How well do first-principles methods describe ReH7C2O5 (P-1)?

Volume
- experiment: 9.44 Å³/atom (193 K, diffraction)
- calculated, r²SCAN+rVV10: 8.89 Å³/atom